compound  symmetry  system  observed  theory  remark  result
ordered CuIn0.5Al0.5O2  C2/m, no. 12  +3% [001]/[010] shear strain  -  PBEsol  -  energy relative to the unstrained cell 2.464 meV/atom; shear stress 2.229 GPa
GeBi2Sb2Se7  P3m1  +3% shear strain between [1-100] and [0001]  -  LDA  doubtful: the gap is so narrow that the bands may be crossed or inverted  calculated smallest direct gap 0.072 eV
Fe2CoNi  P4mm, no. 99  ε_[100] = +1.5%, uniaxial  -  PBEsol  -  density of states within about 0.4 eV of the Fermi level 1.073 states/eV per atom; spin polarisation near the Fermi level -33.32 %; largest spin moment on one atom 2.610 μB; uniaxial stress, positive in tension 1.807 GPa
Mn3Fe8Co  R32  -  -  PBEsol  -  lattice constant a 4.219 Å; lattice constant c 23.15 Å; density 9.359 g/cm³; mean distance to the nearest neighbour 2.381 Å; shortest distance from Co to its first shell of neighbours 2.387 Å; longest distance from Co to its first shell of neighbours 2.436 Å
NiZnSn2  P-3m1, no. 164  -  -  LDA  -  elastic Debye temperature 285.9 K
HfZrSi2  P21/c  +1.5% uniaxial strain along [001]  -  PBEsol  -  lattice constant a 6.434 Å; lattice constant b 6.853 Å; lattice constant c 6.549 Å; density 7.913 g/cm³; mean distance to the nearest neighbour 2.571 Å; shortest distance from Hf to its first shell of neighbours 2.702 Å
Ni3Ag3Bi2  Pm, no. 6  at the lattice parameters of Ni3Ag3Sn2  -  r²SCAN  -  calculated band gap 0.0 eV
MgZn5O6  Cm, no. 8  ε = +2.4% along [100], all other strain components zero  -  PBE+D3  -  hole mass (harmonic mean over directions) 0.595 m_e
K2AuPCl6  Fm-3m, no. 225  -  -  PET-OMat-S (machine-learned potential)  -  lowest optical phonon at the zone centre (negative if imaginary) -39.41 cm⁻¹
Sr2HfSnO6  Fm-3m  -  -  r2SCAN+D3(BJ)-ATM  without LO-TO splitting  top optical phonon 860 cm⁻¹
Au2Se3  Fdd2  -  Au2Se3 (amorphous): density 4.65 g/cm³  PBE  -  density 8.578 g/cm³; mean distance to the nearest neighbour 2.516 Å; lattice constant a 12.05 Å; lattice constant b 14.87 Å; lattice constant c 5.454 Å; mean distance from the Se site to its first shell of neighbours 2.537 Å
GeSe  -  nanosheet, at the lattice parameters of GeS  -  rev-vdW-DF2  -  ionization potential 4.1 eV
GeCSe4  Cc  -  -  PBE  -  volume 27 Å³ per atom
CdCl2  -  sheet  -  rSCAN  -  calculated smallest direct gap 4.637 eV
Sr2FeO3Cl  P4/nmm, no. 129  ε_[110] = -3%, uniaxial  unstrained Sr2FeO3Cl (P4/nmm): ordered moment 3.929 μB (for Fe, 4 K, neutron powder diffraction)  PBEsol  -  largest spin moment on one atom 3.421 μB; energy relative to the unstrained cell 7.334 meV/atom; uniaxial stress, positive in tension -4.933 GPa
ScInGaN3  Imm2, no. 44  -  -  WC  -  mean electron mass 0.20 electron masses
ZrNi6Si6  P6/mmm, no. 191  ε_[0001] = -0.75%, uniaxial  -  PBEsol  -  density of states within about 0.4 eV of the Fermi level 0.554 states/eV per atom; energy relative to the unstrained cell 0.815 meV/atom; uniaxial stress, positive in tension -3.143 GPa
PbFCl-type SmOCl  -  biaxially strained by -0.8% in the (110) plane  -  HSE06  -  largest spin moment on one atom 4.885 μB
NiGaSn  I4mm, no. 107  -  -  PET-OMat-S (machine-learned potential)  -  energy of formation 0.0 eV per atom
PtNiSi  F-43m  at 5 GPa  -  AM05  -  volume 14 Å³ per atom
MnFePt3Ni3  P-4m2, no. 115  at the lattice parameters of MnFeCo3Ni3  -  r2SCAN+rVV10  -  density of states within about 0.2 eV of the Fermi level 0.497 states/eV per atom; spin polarisation near the Fermi level -21.33 %; largest spin moment on one atom 3.392 μB
ordered PbZr0.5Ti0.5O3  Pmm2, no. 25  biaxially strained by +2% in the (010) plane  -  RPBE  doubtful: it includes the strain energy of another functional's geometry  energy relative to the unstrained cell -3.668 meV/atom
Fe3O5  Amm2, no. 38  +4.5% [010]/[100] shear strain  -  PBE  -  calculated band gap 0.0 eV
Ag2CuIn3Sn2  Pm, no. 6  -  -  PBE+D3  doubtful: it includes the strain energy of another functional's geometry  energy of formation 0.0 eV per atom